Within DFT-PBEsol, Co1 Ni2 Pd1 (Cmmm) (in the CoNi2Cu lattice) is found to have a mean density of states in a window of roughly ±0.2 eV centred on EF of 1.280 states/eV per atom, an average Fermi velocity of 2.540 10⁵ m/s, a spin polarization near the Fermi level of -75.00 % and a maximum atom-resolved spin moment of 1.828 Bohr magnetons.
NbWSe4 (P-3m1) was studied in r²SCAN+D3(BJ), where its mean density of states in a window of roughly ±0.4 eV centred on EF equals 0.378 states/eV per atom.
Within PBE+D3(BJ), Nb1 Re1 S2 Te2 (P-6m2) is found to have a lattice parameter along the a axis of 3.373 Å, a unit-cell edge length c of 12.83 Å, a crystal density of 7.863 g/cm3, a ⟨dNN⟩ of 2.596 Å, a shortest bond length from Re to its first coordination sphere of 2.413 Å and a maximum distance from Re to its first-shell neighbors of 2.413 Å.
Within DFT-PBE, Al4 C4 Zr1 (P-3m1) (+1.5% shear deformation between [11-20] and [0001]) is found to have a mean density of states in a window of roughly ±0.4 eV centred on EF of 0.120 states/eV per atom, an E_strain of 0.946 meV per atom and a shear stress σs of 1.708 GPa.
K2TaNbO6 (P4/mmm) (+1.5% uniaxial strain along [100]) was studied in DFT (LDA) (remark: without LO-TO splitting), where its top zone-centre optical mode equals 855 cm^-1.
CdZnSe2 (P-4m2) was studied in rev-vdW-DF2, where its mean atomic volume equals 26.5 Å3/atom.
Within r²SCAN+D3(BJ)-ATM, 2H-WSe2 (-3.6% biaxial strain parallel to (0001)) is found to have a mean atomic volume of 19.7 Å3/atom. Measurements on unstrained WSe2 (P63/mmc) find a volume of 20.15 Å³/atom (diffraction).
MnMg2In (Fm-3m) was studied in DFT-PBE, where its calculated Eg equals 0.00 eV.